When Ni₂La₂O₅ (space group C2/c) is calculated with r²SCAN+U, the computed smallest direct gap is 2.44 eV. We ran r²SCAN+rVV10 on HgZn4S5 (space group R3m) and found that its bulk modulus B is 76 GPa. When Bi₂SeS₂ (space group R3̄m) is calculated with HSE06+D3, the computed smallest direct gap is 1.23 eV, the mass per unit volume is 7.23 g/cc and the E_hull (compound itself excluded from the hull) is 52 meV atom⁻¹. When PtLaBr (space group P3̄m1) is calculated with HSE06, the computed energy gap is 1.53 eV. We ran r²SCAN on Al₂Zn₂S₅ (space group P2₁) and found that its lattice contribution to the thermal conductivity along a at room temperature (Boltzmann transport, r2SCAN functional) is 8.45 W/m-K, its r2SCAN lattice thermal conductivity κ_L in the b direction at room temperature from the phonon Boltzmann equation is 10.48 W/m-K, its lattice thermal conductivity along [001] at room temperature obtained by solving the BTE with r2SCAN force constants is 7.64 W/m-K, its κ-weighted median phonon MFP (r2SCAN, BTE, 300 K) is 203.2 nm, its κ_L (avg., isotopically pure, 300 K, r2SCAN-BTE) is 8.99 W/m-K and its four-phonon contribution to the total scattering rate of heat-carrying phonons at room temperature (BTE, r2SCAN) is 6.9 %. We ran r²SCAN+rVV10 on MgDy₄S₇(311̄) surface (space group C2/m) and found that its surface energy is 0.78 J/m2. When Na3Mn2Cl8 (space group P-1) is calculated with r²SCAN+U+rVV10, the V/N is 22.9 Å³ per atom. When NiScH₄ (space group Cmc2₁) is calculated with anisotropic Eliashberg theory in r²SCAN, the anisotropic Eliashberg T_c (r2SCAN, with any spin-orbit correction) is 0.3 K. When Ca2CoRu3Si4 (space group P-4m2) is calculated with r²SCAN, the E_f is -0.71 eV/atom. In experiments on Cu3PS4 (Pmn21), the volume is 17.52 Å³/atom (diffraction). We ran r²SCAN+rVV10 on enargite-type copper thiophosphate and found that its V/N is 16.9 Å³ per atom. We ran HSE06 on VBa₂N₃ (space group Cmce) and found that its computed smallest direct gap is 2.44 eV and its computed energy gap including spin-orbit interaction is 2.44 eV. We ran r²SCAN on the (10-1) surface of BaSr3Zr4Se12 (space group Pm) (remark: may be polar) and found that its surface energy is 0.61 J/m2. When TiSi2 (Fddd) is measured, the formation enthalpy is -42.9 kcal/mol (298 K). We ran r²SCAN on C49 titanium disilicide and found that its E_f is -0.55 eV/atom. We ran r²SCAN on Sc3NbP2 (space group Pmc21) and found that its mass per unit volume is 4.50 g/cc, its E_hull (compound itself excluded from the hull) is 87 meV atom⁻¹, its E_coh is 5.31 eV/atom and its Fermi-level density of states is 0.41 per eV per atom. We ran r²SCAN+rVV10 on Zn₄RbP₃(001) surface (space group P4/mmm) (remark: may be polar) and found that its surface energy is 0.96 J/m2. We ran r²SCAN on HgMgGe₂P₄(114) surface (space group I4̄) and found that its surface energy is 0.81 J/m2. We ran r²SCAN+rVV10 on TeSe (space group P1) and found that its shear modulus μ is 14 GPa and its modulus of elasticity is 35 GPa. When Ga₂La (space group P6/mmm) is calculated with r²SCAN, for the best-conducting or the mean polarisation (remark: above a zero of ε1 at 0.72 eV that is too damped to count), the lowest plasmon energy for the electric field along the most conductive direction or averaged over directions is 12.99 eV. When ZnCu₂GeTeS₃ (space group Cm) is calculated with HSE06, the highest principal lattice thermal conductivity at room temperature from the Peierls–Boltzmann equation with the HSE06 hybrid functional is 6.61 W/m-K. When stannite-type HgCu₂SiTe₄(102) surface is calculated with r²SCAN, the surface energy is 0.35 J/m2. When Na2MgGeO4 (space group Pc) is calculated with HSE06, the computed smallest direct gap is 5.27 eV. We ran HSE06 on copper(II) orthovanadate (space group P1̄) and found that its thermal-conductivity-weighted median phonon mean free path at room temperature from HSE06 BTE calculations is 34.5 nm and its proportion of heat-carrying phonon scattering due to 4-phonon interactions at room temperature (Peierls-Boltzmann equation, HSE06 hybrid functional) is 11.3 %. We ran r²SCAN on CrLiPO₄ (space group P2₁/m) and found that its first peak position above the first inflection point is 4.0 eV. We ran r²SCAN+U on Pt₆CoMgO₁₂ (space group Pmmm) and found that its E_f is -1.05 eV/atom. When copper vanadium selenide (space group P4̄3m) is calculated with r²SCAN, the V/N is 21.7 Å³ per atom. When YRbTe₂ (space group P6₃/mmc) is calculated with strained cells' levels (r²SCAN, without spin-orbit coupling), the electron DP constant is 2.9 eV. We ran r²SCAN on TiNiSi-type AlPdY(210) surface and found that its surface energy is 1.31 J/m2. When Ti₃RhS₆(21̄1̄6) surface (space group R3̄) is calculated with r²SCAN, the electron work function is 4.96 eV. Experimentally, SiAs2 (Pa-3) has a volume of 18.21 Å³/atom (diffraction). We ran r²SCAN+rVV10 on orthorhombic silicon diarsenide and found that its V/N is 23.3 Å³ per atom. We ran HSE06 on Ga₂CaTe₄ (space group Cccm) (temperature: 300) and found that its highest principal lattice thermal conductivity at room temperature from the Peierls–Boltzmann equation with the HSE06 hybrid functional is 1.77 W/m-K, its mean phonon thermal conductivity κ_ph at room temperature for isotopically pure material (Boltzmann transport, HSE06) is 1.12 W/m-K, its proportion of heat-carrying phonon scattering due to 4-phonon interactions at room temperature (Peierls-Boltzmann equation, HSE06 hybrid functional) is 10.4 %, its thermal-conductivity-weighted median phonon mean free path at room temperature from HSE06 BTE calculations is 13.4 nm, its BTE-calculated a-axis lattice thermal conductivity κ_L at room temperature at the HSE06 level is 1.77 W/m-K and its bb component of the lattice thermal conductivity tensor at room temperature (BTE with HSE06 force constants) is 0.81 W/m-K. We ran HSE06+D3 on CuSbS₃ (space group R3̄) (temperature: 300) and found that its κ_L,c (300 K, BTE, HSE06) is 2.40 W/m-K. We ran HSE06 with independent particles on ordered ZnTe₀.₈₇₅S₀.₁₂₅ (space group F4̄3m) (wavelength: 589) and found that its HSE06 high-frequency dielectric constant in the independent-particle approximation is 6.81.